Task: estimate the DFT (r2SCAN) result for NbWCo₆ [P-3m1] (remark: doubtful: it includes the strain energy of another functional's geometry).
Answer: formation energy per atom 0.04 eV atom⁻¹

Task: estimate the SCAN result for Be₃HgSe₄ [P-43m].
Answer: formation energy per atom -0.67 eV atom⁻¹

Task: estimate the DFT (r2SCAN) result for Sc₄Co₃ [R-3m].
Answer: formation energy per atom -0.16 eV atom⁻¹

Q: What does hybrid DFT (HSE06) give for MnB2 [P6/mmm] (remark: doubtful: it includes the strain energy of another functional's geometry)?
A: The formation energy per atom is -0.15 eV atom⁻¹.
In experiments on MnB2 (P6/mmm), the formation enthalpy is -63.3 kJ/mol (298 K, solution calorimetry).

Task: estimate the HSE06+D3(BJ) result for NbSnS₂Se₂ [C2/m].
Answer: formation energy per atom -0.71 eV atom⁻¹

Q: What does DFT (PBEsol) give for SnMnCrO6 [P312]?
A: The formation energy per atom is -1.80 eV atom⁻¹.

Q: What does r2SCAN+D3(BJ) give for TlGaSeTe [P-6m2]?
A: The formation energy per atom is -0.30 eV atom⁻¹.

Task: estimate the DFT (r2SCAN) result for Ba₆ZrO₈ [Fm-3m].
Answer: formation energy per atom -3.04 eV atom⁻¹

Q: What does DFT (PBEsol) give for ordered PbGe₀.₂Sn₀.₈ [R3m]?
A: The formation energy per atom is 0.21 eV atom⁻¹.

Q: What does r2SCAN+D3(BJ)-ATM give for La₃Pt₂CuIn₃ [P-62m]?
A: The formation energy per atom is -0.93 eV atom⁻¹.

Task: estimate the DFT (r2SCAN) result for ZrNb2Si3Ge3 [C2].
Answer: formation energy per atom -0.44 eV atom⁻¹

Q: What does PET-MAD-S 1.6 (machine-learned potential) give for In₃Ga₂As₃Sb₂ [I-4m2]?
A: The formation energy per atom is -0.30 eV atom⁻¹.

Q: What does MACE-MPA-0 (machine-learned potential) give for SrCaO2 [P-3m1] (P-3m1 order with 12% unlike pairs)?
A: The formation energy per atom is -2.85 eV atom⁻¹.

Q: What does hybrid DFT (HSE06) give for Y₈C₂BiSb₃ [Amm2] (remark: doubtful: it includes the strain energy of another functional's geometry)?
A: The formation energy per atom is -0.93 eV atom⁻¹.

Q: What does DFT (r2SCAN) give for YbBiO₂ [R-3m]?
A: The formation energy per atom is -2.17 eV atom⁻¹.

Task: estimate the MACE-MPA-0 (machine-learned potential) result for Ti13Fe3 [Amm2] (remark: doubtful: the cells may differ in a second way, such as a distortion that only some of them made, so their differences needn't come from the stated change).
Answer: formation energy per atom -0.06 eV atom⁻¹

Task: estimate the DFT (r2SCAN) result for ordered RhAl₀.₆₂₅Ga₀.₃₇₅ [R3].
Answer: formation energy per atom -0.86 eV atom⁻¹

Q: What does DFT (r2SCAN) give for Cs₆RbKAu₄P₄ [Cm] (remark: doubtful: it includes the strain energy of another functional's geometry)?
A: The formation energy per atom is -0.57 eV atom⁻¹.

Q: What does SevenNet-0 (machine-learned potential) give for Co₆NiPd [Pm] (Pm order with 67% unlike pairs)?
A: The formation energy per atom is 0.02 eV atom⁻¹.

Q: What does BEEF-vdW give for Ge₃Se₂Te [P2/m] (remark: doubtful: it includes the strain energy of another functional's geometry)?
A: The formation energy per atom is -0.12 eV atom⁻¹.

Q: What does DFT (r2SCAN) give for BaHfPd₂Sb₂ [P-3m1]?
A: The formation energy per atom is -0.94 eV atom⁻¹.

Task: estimate the DFT (r2SCAN) result for Cu2FeGeSe4 [Pmn21] (remark: not the ground state).
Answer: formation energy per atom -0.32 eV atom⁻¹

Task: estimate the DFT (LDA) result for Ga₂AlB₃N₆ [P-62m] (remark: doubtful: it includes the strain energy of another functional's geometry).
Answer: formation energy per atom -0.08 eV atom⁻¹

Q: What does rSCAN give for ZnHgSSe [P2/m] (remark: doubtful: it includes the strain energy of another functional's geometry)?
A: The formation energy per atom is -0.29 eV atom⁻¹.

Q: What does SevenNet-0 (machine-learned potential) give for W₂CoPd₄Cu [P4/mmm]?
A: The formation energy per atom is 0.03 eV atom⁻¹.

Task: estimate the r2SCAN+SOC result for WGa₈ [I4/mmm] (remark: doubtful: it includes the strain energy of another functional's geometry).
Answer: formation energy per atom 0.23 eV atom⁻¹

Task: estimate the MS2 result for SrNbSb₂ [R-3m] (remark: doubtful: it includes the strain energy of another functional's geometry).
Answer: formation energy per atom -0.43 eV atom⁻¹

Task: estimate the DFT (LDA) result for Na₃CrI₆ [P-31c] (remark: doubtful: it includes the strain energy of another functional's geometry).
Answer: formation energy per atom -1.19 eV atom⁻¹

Task: estimate the rev-vdW-DF2 result for AlSeCl [Pmmn].
Answer: formation energy per atom -1.19 eV atom⁻¹

Task: estimate the DFT (PBEsol) result for V₂IrNi₂Si₄ [P3m1].
Answer: formation energy per atom -0.27 eV atom⁻¹

Task: estimate the DFT (r2SCAN) result for ordered In₀.₅Al₀.₅S [Cm].
Answer: formation energy per atom -0.95 eV atom⁻¹

Q: What does MACE-MPA-0 (machine-learned potential) give for NaGaCl₃Br [Cm] (Cm order with 44% unlike pairs) (remark: doubtful: it relaxed to a cell whose proportions differ from the given one's by over 8%)?
A: The formation energy per atom is -1.46 eV atom⁻¹.